Computed values

At the PET-MAD-S 1.6 (machine-learned potential) level, La₆MoO₁₂ in R3̄, rhombohedral (at 4 gigapascals) shows a cell volume per atom of 15.5 Å³ per atom.

At the HSE06+D3(BJ) level, MgTl2Se4 in R-3m shows a cell volume per atom of 26.8 Å³ per atom.

At the r2SCAN level, Ga2S2Te in I41md shows a cell volume per atom of 26.0 Å³ per atom.

At the r2SCAN level, Cd₂ZnS₂Te in Imm2, orthorhombic shows a cell volume per atom of 26.3 Å³ per atom.

At the HSE06 level, 27R-SiC (uniaxial strain ∥ [11̄00]: +3%) shows a cell volume per atom of 10.5 Å³ per atom. Experiment gives unstrained SiC (27-layer polytype, R3m) a volume of 10.34 Å³/atom (diffraction).

According to MS-B86bl, stannite Cu2CdSnSe4 in I-42m has a cell volume per atom of 24.9 Å³ per atom. Experiment gives it a volume of 24.26 Å³/atom (diffraction).

At the rVV10 level, AsSb₃Se₂Te₄ in R3m, rhombohedral shows a cell volume per atom of 31.0 Å³ per atom.

According to LDA, ordered Sn₀.₃₇₅Ge₀.₃₇₅Si₀.₂₅ in P3m1, trigonal has a cell volume per atom of 25.2 Å³ per atom.